Simulation summary

According to GFN1-xTB (tight binding), zinc-blende gallium mononitride has a mean atomic volume of 13 Å³ per atom. Experimentally, GaN (P63mc) has a volume of 11.52 Å³/atom (diffraction). At the PBE0 level, cubic lead hafnium oxide shows a calculated energy gap of 4.2 eV. In the lab, PbHfO3 (perovskite, Pbam) shows a band gap of 3.4 eV (optical measurement).